Calculated properties

[PW91] PdNiGe2 in P21/m, (010) surface, 3.6 Å film: computed E_gap = 0.00 eV
[GLLB-SC] orthorhombic ordered W0.5Mo0.5S2 in Pmma, No. 51: computed E_gap = 1.21 eV; vs measured: W0.5Mo0.5S2 (alloy, P63/mmc): band gap = 1.4 eV (photoluminescence at ambient conditions)